* monoclinic Cu₂CdSiSe₃S (No. 8): HSE06+D3 magnetic moment per atom 0.00 Bohr magnetons per atom
* L12 Pt3Sn (Pm-3m): r2SCAN+rVV10 average volume per atom 16.1 Å³ per atom [measured: volume 16.00 Å³/atom (diffraction)]
* monoclinic Rb₃SmP₂S₈ (No. 4): r2SCAN+rVV10 (remark: 4f moments left out) magnetic moment per atom 0.00 Bohr magnetons per atom
* AlV3O9 (C2/c): r2SCAN+U formation energy of a surface O vacancy 2.83 eV
* Zr2Zn2In (Cmmm), (151) surface: r²SCAN work function φ 3.97 eV
* BaMg9In3 (C2/m): r²SCAN elastic shear modulus 26 GPa, E-modulus 64 GPa
* tetragonal AgCu₇P₈N₁₆ (No. 82): B3LYP formation energy from the elements -0.10 eV/atom
* SnSi15S32 (I-4): a fit to the RPA's screening (on r2SCAN's bands) inverse range of the dielectric screening 1.21 Å⁻¹